Computed values

* 2H-WSe2 (space group P63/mmc, #194): PET-OMat-S+D3(BJ) (machine-learned potential) (remark: without LO-TO splitting) ω_max(Γ) 305 cm⁻¹; vs measured: highest zone-centre phonon 310 cm⁻¹ (resonant Raman scattering)